Calculated properties

Co4Pd3Ni3 in P3m1, -2% uniaxial strain along [11-20] / EAM (force field) / energy relative to the unstrained cell 2.716 meV/atom / uniaxial stress, positive in tension -3.664 GPa
CuTa3Nb2Ru6 in P4mm / HISS / density of states within about 0.4 eV of the Fermi level 0.269 states/eV per atom
SrMnIrAs2 in F222 / r2SCAN / density of states within about 0.4 eV of the Fermi level 0.460 states/eV per atom / largest spin moment on one atom 3.595 μB
MnFe3PdNi3 in Imm2 / PBEsol / lattice constant a 3.580 Å / lattice constant b 3.583 Å / lattice constant c 14.42 Å / density 9.068 g/cm³ / mean distance to the nearest neighbour 2.498 Å
LaSnTe3 in P-31m / HSE06+D3 / volume 39 Å³ per atom
BaTeSe2 in P4mm / PET-OMat-S (machine-learned potential) / shear modulus (Hill average) 13.23 GPa / Young's modulus (Hill average) 35.43 GPa / elastic constant C11 76.79 GPa / elastic constant C12 51.74 GPa / elastic constant C13 11.66 GPa / elastic constant C33 50.56 GPa
MgGe2 in R-3m / MS-B86bl / density of states within about 0.2 eV of the Fermi level 0.258 states/eV per atom / mean Fermi velocity 7.819 10⁵ m/s
Ba2PbTeO6 in C2/m / HSE06 (remark: doubtful: two programs disagree under PBEsol) / calculated band gap 3.1 eV
MnFe5Pt2 in Pmmm / r2SCAN / energy of formation -0.2 eV per atom
La2Sc3Ga2N7 in I4mm / r2SCAN / density of states within about 0.4 eV of the Fermi level 0.226 states/eV per atom
CuGeO3 in P21/c, -1.5% (001) biaxial strain / r2SCAN / longest distance from O to its first shell of neighbours 2.055 Å / strain normal to the (001) plane 1.258 %
φ-AgIn2 in I4/mcm, -0.75% uniaxial strain along [001] / r2SCAN / volume 22 Å³ per atom [measured: unstrained AgIn2 (I4/mcm): volume = 22.17 Å³/atom (diffraction)]
LaSc3As4Se4 in Pm / HSE06 / shortest distance from Se to its first shell of neighbours 2.762 Å / longest distance from Se to its first shell of neighbours 3.295 Å
ZrTi5S8 in Cmmm, uniaxial strain ∥ [001]: +1.5% / BEEF-vdW / density of states within about 0.4 eV of the Fermi level 0.788 states/eV per atom
MgLa2SiS6 in R-3 / r2SCAN / energy of formation -1.7 eV per atom
Ta3ReS8 in P-6m2, +3% (0001) biaxial strain / r2SCAN+D3(BJ) / strain normal to the (0001) plane -0.594 %
Sc2Pd3Ag in P4mm / r2SCAN / volume 17 Å³ per atom
C9H8ClNO3 in P-1 / LDA / mean electron mass 3.64 electron masses
Mo2GaC in R-3m / HSE12s / density of states within about 0.2 eV of the Fermi level 0.811 states/eV per atom / mean Fermi velocity 4.335 10⁵ m/s
Cu3AgNb4O12 in P1, at 5 GPa / rMS-RPBEl / mean electron mass 0.97 electron masses
MoWSe6 in P4mm / r2SCAN (remark: doubtful) / density of states within about 0.2 eV of the Fermi level 0.277 states/eV per atom
SnO in Pmn21, +5.4% [001]/[010] shear strain / rev-vdW-DF2 / hole mass (harmonic mean over directions) 0.881 m_e / energy relative to the unstrained cell 2.258 meV/atom / shear stress 0.693 GPa
AgCu2PSe4 in P-42m, on the lattice of AgCu2VSe4 / TASK / density of states within about 0.2 eV of the Fermi level 0.785 states/eV per atom
HgBe2Te3 in Imm2 / SG4 / hole mass (harmonic mean over directions) 0.281 m_e / shear modulus (Hill average) 27.95 GPa / Young's modulus (Hill average) 71.43 GPa / Poisson's ratio (Hill average) 0.278 / longitudinal speed of sound in a polycrystal 3.717 km/s